Simulation summary

hybrid DFT (HSE06) predicts that MgY2HfO6 (No. 146) has a cell volume per atom of 13 Å3/atom.
hybrid DFT (HSE06) gives Ca4MgTe5 (No. 166) a calculated energy band gap of 2.3 eV.
hybrid DFT (HSE06) gives Mg6GeO8 (No. 225) a calculated energy band gap of 6.2 eV.
DFT-PBEsol predicts that stannic selenide (No. 122) (remark: doubtful) has an average electronic part of the relative permittivity of 8.511 and a long-wavelength refractive index n∞ averaged over polarisation directions of 2.917. Experimentally, SnSe2 (P-3m1) has an electronic permittivity of 10.7 (in the basal plane) and a refractive index of 2.88 (at 589 nm, least principal value).
hybrid DFT (HSE06) gives aluminum orthoniobate (No. 30) (uniaxially strained by +2.4% along [100], zero transverse strain) (remark: without LO-TO splitting) a maximum zone-center phonon frequency (no LO-TO splitting) of 876 cm^-1.
hybrid DFT (HSE06) gives LiSePS (No. 6) a cell volume per atom of 19 Å3/atom.
DFT-PBEsol gives Sn3As2SeS5 (P1) (-1% biaxial strain in the (010) plane) a lowest ω_opt(Γ) (< 0 if imaginary) of 37.81 cm^-1.
r2SCAN-L gives LaRu2P2 (No. 69) an average DOS within approximately ±0.4 eV of the Fermi level of 0.516 states/eV per atom.
SevenNet-0 (machine-learned potential) predicts that TiTa5C3 (No. 146) has a lowest ω_opt(Γ) (< 0 if imaginary) of 120.1 cm^-1.
DFT (r2SCAN) gives V4Cr3Fe (No. 5) an average DOS within approximately ±0.4 eV of the Fermi level of 0.661 states/eV per atom, a frequency of the highest optical mode at Γ in the computed cell of 336.8 cm^-1 and an E_mix (ref. VCr and VFe, both Imma) of 9.355 meV/atom.
rev-vdW-DF2+U gives Li2CrOCl5 (No. 8) a net spin moment of 0.1 Bohr magnetons per atom.
PBEsol+D3(BJ) predicts that Ba2Lu2O5 (No. 123) has a cell volume per atom of 17 Å3/atom.
DFT-PBEsol predicts that In3PSb2 (P3m1) has a θD from the mean sound velocity of 212.5 K.
DFT (r2SCAN) predicts that PbGeSi4 (No. 8) has an average of the 4 shortest interatomic distances from the Pb site of 2.654 angstrom.
DFT-PBEsol gives cubic magnesium dioxide (-3% biaxial strain parallel to (001)) (remark: without LO-TO splitting) a maximum zone-center phonon frequency (no LO-TO splitting) of 926 cm^-1.
SCAN+rVV10 predicts that Mg2BeHgZn2Te6 (C2) has an effective mass of electrons of 0.15 m0.
DFT (r2SCAN) gives ordered Cs0.5Rb0.5AgSe (No. 99) (remark: doubtful) an ε(0) of 13.
DFT (r2SCAN) predicts that SiGe4C (P3m1) (+2.25% uniaxial strain along [1-100]) has a lowest ω_opt(Γ) (< 0 if imaginary) of 69.90 cm^-1.
SevenNet-l3i5 (machine-learned potential) gives Co2NiGe2 (R3m) (+1.6% uniaxial strain along [11-20], other dimensions held) (remark: without LO-TO splitting) a maximum zone-center phonon frequency (no LO-TO splitting) of 260 cm^-1.
PET-OMAD-S (machine-learned potential) gives MgAgAs-type LuNiSb (pressure: 2 GPa) a cell volume per atom of 20 Å3/atom. Experiment gives LuNiSb (F-43m) at ambient pressure a volume of 20.04 Å³/atom (diffraction).
DFT (r2SCAN) gives HfMoSn (No. 139) (at the lattice parameters of HfNbSn) an average DOS within approximately ±0.2 eV of the Fermi level of 0.625 states/eV per atom.
vdW-DF-C09 gives cubic potassium tantalum oxide (+2.4% uniaxial deformation along [001]) a cell volume per atom of 13 Å3/atom. As measured, unstrained KTaO3 (Pm-3m) has a volume of 12.69 Å³/atom (298 K, diffraction).
evGW0@PBEsol gives B1 baria a calculated energy band gap of 3.5 eV. In the lab, it shows a band gap of 4.2 eV (single crystal).
HISS predicts that Ga5SbAs4 (I-4) has a calculated minimum direct band gap of 1.663 eV, a hole conductivity effective mass (directional harmonic mean) of 0.146 m0, a GH of 49.73 GPa, a Young's modulus (Voigt–Reuss–Hill average) of 122.1 GPa, a C11 of 131.6 GPa and a C12 of 41.34 GPa.
hybrid DFT (HSE06) predicts that ordered MgGe0.5Si0.5As2 (No. 82) has a formation energy per atom of -0.4 eV atom⁻¹.
DFT (r2SCAN) gives SrPtAs (P-6m2) a formation energy per atom of -1.2 eV atom⁻¹.
PET-OMat-S (machine-learned potential) predicts that Ba2Au (Amm2) has a cell volume per atom of 46 Å3/atom.
BEEF-vdW predicts that ZrMo3S6Te2 (P3m1) has a net spin moment of 0.0 Bohr magnetons per atom.
DFT (r2SCAN) gives RuNiAgAl2 (No. 107) an e-ph resistivity at 300 K (I ∥ ab) of 9.351 μΩ·cm, a phonon-limited resistivity along the c axis at 300 K of 11.53 μΩ·cm, a λep of 0.203 and a 300 K electron mean free path of 13.45 nm.
PET-MAD-S 1.6+D3(BJ) (machine-learned potential) predicts that FrZnI3 (No. 194) has a GH of 8.44 GPa, a Young's modulus (Voigt–Reuss–Hill average) of 21.80 GPa, a C11 of 33.43 GPa, a C12 of 12.25 GPa, a C13 of 5.78 GPa and a C33 of 42.92 GPa.
hybrid DFT (HSE06) gives WAu3 (No. 194) a formation energy per atom of 0.6 eV atom⁻¹.
BLYP predicts that In4CN2O (No. 121) has a cell volume per atom of 17 Å3/atom.